Calculated properties

Crystal  Space group  System  Theory  Remark  Result  experimental value
MgPbO$_{2}$  P4mm, tetragonal  -  PBE  -  computed E$_{g}$ 1.65 eV  -
ScBSe3  I-4m2  Co substituting for B, under -1.5% of biaxial strain in the (001) plane (on the ordered crystal's own axes), 1 in 5  PBE  -  energy of substitution -1.01 eV  -
ordered Cd$_{0.5}$Hg$_{0.5}$Te (11$\bar{2}$0) surface  R3m, rhombohedral  9.2 Å thick layer  PBE+D3(BJ)  -  electron affinity 3.84 eV  -
monoclinic InTaO$_{4}$  -  neutral interstitial Cu atom (Cu$_{i}$), 24-atom supercell, elemental reference states  r²SCAN  -  energy of formation 4.27 eV  -
CdHgZnSe$_{3}$  P3m1, trigonal  -  HSE06  -  computed direct gap E$_{g}$,dir 0.971 eV  -
Be$_{2}$Mg$_{2}$ZnO$_{5}$  Imm2, orthorhombic  -  PBEsol  -  atomic volume 9.6 Å3/atom  -
KNaSbNbO$_{6}$  F$\bar{4}$3m, cubic  neutral Na vacancy (V$_{Na}$), 40-site supercell  r²SCAN  -  average outward displacement of the defect's nearest neighbors 0.057 angstrom; maximum host-atom displacement 0.057 angstrom  -
ordered Sn$_{0.5}$Ge$_{0.5}$Sb (110) surface  I$\bar{4}$2d, tetragonal  11.5 Å thick layer  LDA  -  electron work function 4.31 eV  -
Ga-I (001) surface  -  7.0 Å thick layer  PBE  -  electronic density of states near the Fermi level (within about 0.2 eV) 0.406 states/eV per atom  -
scrutinyite-type SnO$_{2}$ (100) surface  -  9.6 Å thick layer  r²SCAN  -  computed direct gap E$_{g}$,dir 1.461 eV  SnO2 (Pbcn): band gap = 3.79 eV (film, (100) face, optical transmittance)
fcc Al (001) surface  -  6.0 Å thick layer  PBE  -  surface formation energy 0.94 J/m²  Al (Fm-3m): mean surface energy = 1.08 J/m² (at the melting point)
TiW$_{2}$  Cmmm, orthorhombic  neutral Ti vacancy (V$_{Ti}$), 36-site supercell  r²SCAN  -  electronic density of states near the Fermi level (within about 0.4 eV) 0.901 states/eV per atom  -
SnGe$_{3}$S$_{6}$Se$_{2}$  P1, triclinic  -  r²SCAN  -  mean interatomic distance between germanium and its 4 nearest neighbouring atoms 2.263 angstrom  -
rutile WO$_{2}$ (100) surface  P4$_{2}$/mnm, tetragonal  12.5 Å thick layer  PBEsol  -  surface formation energy 1.93 J/m²  -
InBN$_{2}$  P$\bar{4}$m2, tetragonal  -  PBEsol  -  atomic volume 9.9 Å3/atom  -
C14 Laves phase ZrRe$_{2}$ (10$\bar{1}$0) surface  -  13.7 Å thick layer  PBE  -  surface formation energy 2.68 J/m²  -
cubic TiC (001) surface  -  4.3 Å thick layer  SevenNet-0 (machine-learned potential)  -  surface formation energy 1.89 J/m²  TiC (Fm-3m): mean surface energy = 1.19 J/m² (face)
C14 YOs$_{2}$  -  substitutional Sc on the Y site (Sc$_{Y}$), 8.33% Sc substitution  optB88-vdW  -  electronic density of states near the Fermi level (within about 0.4 eV) 0.929 states/eV per atom  -
AuCu3-type LaSn$_{3}$  -  -  PBE  -  G$_{H}$ 27.17 GPa; modulus of elasticity (Hill average) 69.85 GPa; c$_{11}$ 79.26 GPa; c$_{12}$ 41.64 GPa; c$_{44}$ 34.77 GPa; VRH Poisson's ratio 0.285  Young's modulus = 64 GPa (nanoindentation), C11 = 70.5 GPa (295 K, inelastic neutron scattering), C12 = 42 GPa (295 K, inelastic neutron scattering), C44 = 33.5 GPa (295 K, inelastic neutron scattering)
monoclinic Li$_{2}$ZrO$_{3}$  -  -  PBEsol  -  ε$_{s}$ 27.6  static permittivity = 14.1 (powder, microwave dielectric measurement)
marcasite FeS$_{2}$ (010) surface  -  10.8 Å thick layer  HSE06  doubtful  computed E$_{g}$ 1.38 eV  -
Li$_{2}$SnN$_{2}$  P$\bar{3}$m1, trigonal  neutral Li vacancy (V$_{Li}$), 45-atom supercell, elemental reference states  PBEsol  -  energy of formation 2.35 eV  -
ZrSi2-type HfSi$_{2}$ (001) surface  -  3.6 Å thick layer  PBEsol  -  electronic density of states near the Fermi level (within about 0.2 eV) 0.600 states/eV per atom  -
ordered Ge$_{0.5}$Si$_{0.5}$O$_{2}$ (100) surface  C2/m, monoclinic  13.1 Å thick layer  PBEsol+D3(BJ)  -  electron affinity 5.99 eV  -
Sc$_{2}$InAlN$_{4}$ (010) surface  C2/m, monoclinic  6.4 Å thick layer  PBE  -  valence band maximum below the vacuum level 3.94 eV  -
ordered In$_{0.5}$Ga$_{0.5}$Se  P$\bar{3}$m1, trigonal  2D form, 3-layer stack  revPBE+D3(BJ)  doubtful  electron affinity 4.31 eV  -
cadmoselite (CdSe)  -  (10$\bar{1}$0) face, 7.4 Å thick layer  rVV10  -  electron affinity 4.43 eV  CdSe (hexagonal, P63mc): electron affinity = 4.95 eV
ordered Sr$_{0.75}$Ca$_{0.25}$Se  Pm$\bar{3}$m, cubic  -  PBEsol  -  longitudinal wave velocity of the polycrystalline aggregate 4.424 km s⁻¹; transverse sound velocity v$_{t}$ of the polycrystalline aggregate 2.605 km s⁻¹; Debye temperature from elastic wave velocities 280.3 K  -
Pt$_{7}$Au  Fm$\bar{3}$m, cubic  -  PBEsol  -  electronic density of states near the Fermi level (within about 0.4 eV) 1.266 states/eV per atom  -
In$_{4}$Ga$_{2}$AsP$_{5}$  Cm, monoclinic  -  MACE-MPA-0 (machine-learned potential)  -  longitudinal wave velocity of the polycrystalline aggregate 4.922 km s⁻¹; transverse sound velocity v$_{t}$ of the polycrystalline aggregate 2.601 km s⁻¹; Debye temperature from elastic wave velocities 295.4 K  -
Li4AlTaO6  Amm2  (010) surface, 15.5 Å film  PBEsol  -  electron affinity 1.93 eV  -
trigonal K$_{2}$GeF$_{6}$  -  -  HSE06@PBE  -  computed direct gap E$_{g}$,dir 8.510 eV  -